When ZrSnO₄ (Cmmm) is calculated with r2SCAN, the lattice thermal conductivity κa at room temperature from r2SCAN BTE calculations is 24.24 W m⁻¹ K⁻¹, the κL along b at room temperature (r2SCAN, phonon BTE) is 25.84 W m⁻¹ K⁻¹, the κL,c(300 K) from DFT (r2SCAN) + phonon BTE is 39.20 W m⁻¹ K⁻¹, the thermal-conductivity-weighted median phonon mean free path at room temperature from r2SCAN BTE calculations is 63.2 nm, the isotopically pure average lattice thermal conductivity at room temperature (r2SCAN, BTE) is 30.61 W m⁻¹ K⁻¹ and the four-phonon contribution to the total scattering rate of heat-carrying phonons at room temperature (BTE, r2SCAN) is 3.7 %. We ran r²SCAN+rVV10 on ordered HgSnSb₁.₅P₀.₅ (C2) (remark: without scattering by electrons; metallic, and in good metals electrons carry most of the heat; the lattice part leaves out scattering by electrons, so may be too high) and found that its lattice thermal conductivity κa at room temperature from r2SCAN BTE calculations is 0.71 W m⁻¹ K⁻¹, its κL along b at room temperature (r2SCAN, phonon BTE) is 0.75 W m⁻¹ K⁻¹, its κL,c(300 K) from DFT (r2SCAN) + phonon BTE is 0.74 W m⁻¹ K⁻¹, its isotopically pure average lattice thermal conductivity at room temperature (r2SCAN, BTE) is 0.72 W m⁻¹ K⁻¹ and its lattice contribution to the thermal conductivity at room temperature, maximized over direction (Boltzmann equation, r2SCAN functional) is 0.76 W m⁻¹ K⁻¹. When In₂GeSe (I4̄2d) is calculated with r²SCAN+rVV10, the lattice thermal conductivity κa at room temperature from r2SCAN BTE calculations is 6.53 W m⁻¹ K⁻¹, the κL along b at room temperature (r2SCAN, phonon BTE) is 6.53 W m⁻¹ K⁻¹, the κL,c(300 K) from DFT (r2SCAN) + phonon BTE is 6.21 W m⁻¹ K⁻¹, the thermal-conductivity-weighted median phonon mean free path at room temperature from r2SCAN BTE calculations is 119.3 nm, the isotopically pure average lattice thermal conductivity at room temperature (r2SCAN, BTE) is 6.48 W m⁻¹ K⁻¹ and the four-phonon contribution to the total scattering rate of heat-carrying phonons at room temperature (BTE, r2SCAN) is 18.0 %. When pyrite-type MgTe₂ (Pa3̄) is calculated with r²SCAN+rVV10, the lattice thermal conductivity κa at room temperature from r2SCAN BTE calculations is 4.39 W m⁻¹ K⁻¹, the κL along b at room temperature (r2SCAN, phonon BTE) is 4.39 W m⁻¹ K⁻¹, the κL,c(300 K) from DFT (r2SCAN) + phonon BTE is 4.39 W m⁻¹ K⁻¹, the thermal-conductivity-weighted median phonon mean free path at room temperature from r2SCAN BTE calculations is 32.3 nm, the isotopically pure average lattice thermal conductivity at room temperature (r2SCAN, BTE) is 4.89 W m⁻¹ K⁻¹ and the four-phonon contribution to the total scattering rate of heat-carrying phonons at room temperature (BTE, r2SCAN) is 22.0 %. Experiment gives TaFeSb (F-43m) a thermal conductivity of 8.8 W/(m K) (polycrystal, 295 K, laser flash). We ran r2SCAN on half-Heusler TaFeSb (F4̄3m) and found that its lattice thermal conductivity κa at room temperature from r2SCAN BTE calculations is 31.01 W m⁻¹ K⁻¹, its κL along b at room temperature (r2SCAN, phonon BTE) is 31.01 W m⁻¹ K⁻¹, its κL,c(300 K) from DFT (r2SCAN) + phonon BTE is 31.01 W m⁻¹ K⁻¹, its thermal-conductivity-weighted median phonon mean free path at room temperature from r2SCAN BTE calculations is 64.8 nm, its isotopically pure average lattice thermal conductivity at room temperature (r2SCAN, BTE) is 31.29 W m⁻¹ K⁻¹ and its four-phonon contribution to the total scattering rate of heat-carrying phonons at room temperature (BTE, r2SCAN) is 3.2 %. When Ca₂BiScO₆ (P2₁/c) is calculated with r²SCAN+rVV10, the lattice thermal conductivity κa at room temperature from r2SCAN BTE calculations is 4.24 W m⁻¹ K⁻¹, the κL along b at room temperature (r2SCAN, phonon BTE) is 4.25 W m⁻¹ K⁻¹, the κL,c(300 K) from DFT (r2SCAN) + phonon BTE is 4.62 W m⁻¹ K⁻¹, the thermal-conductivity-weighted median phonon mean free path at room temperature from r2SCAN BTE calculations is 43.7 nm, the isotopically pure average lattice thermal conductivity at room temperature (r2SCAN, BTE) is 4.47 W m⁻¹ K⁻¹ and the four-phonon contribution to the total scattering rate of heat-carrying phonons at room temperature (BTE, r2SCAN) is 11.6 %. We ran r²SCAN+rVV10 on Ga₂Te₅ (I4/m) and found that its lattice thermal conductivity κa at room temperature from r2SCAN BTE calculations is 2.54 W m⁻¹ K⁻¹, its κL along b at room temperature (r2SCAN, phonon BTE) is 2.54 W m⁻¹ K⁻¹, its κL,c(300 K) from DFT (r2SCAN) + phonon BTE is 4.28 W m⁻¹ K⁻¹, its thermal-conductivity-weighted median phonon mean free path at room temperature from r2SCAN BTE calculations is 55.5 nm, its isotopically pure average lattice thermal conductivity at room temperature (r2SCAN, BTE) is 3.18 W m⁻¹ K⁻¹ and its four-phonon contribution to the total scattering rate of heat-carrying phonons at room temperature (BTE, r2SCAN) is 7.3 %. We ran r2SCAN on CsPd₂O₃ (R3̄m) and found that its lattice thermal conductivity κa at room temperature from r2SCAN BTE calculations is 8.68 W m⁻¹ K⁻¹, its κL along b at room temperature (r2SCAN, phonon BTE) is 8.68 W m⁻¹ K⁻¹, its κL,c(300 K) from DFT (r2SCAN) + phonon BTE is 1.88 W m⁻¹ K⁻¹, its thermal-conductivity-weighted median phonon mean free path at room temperature from r2SCAN BTE calculations is 17.5 nm, its isotopically pure average lattice thermal conductivity at room temperature (r2SCAN, BTE) is 6.98 W m⁻¹ K⁻¹ and its four-phonon contribution to the total scattering rate of heat-carrying phonons at room temperature (BTE, r2SCAN) is 6.8 %.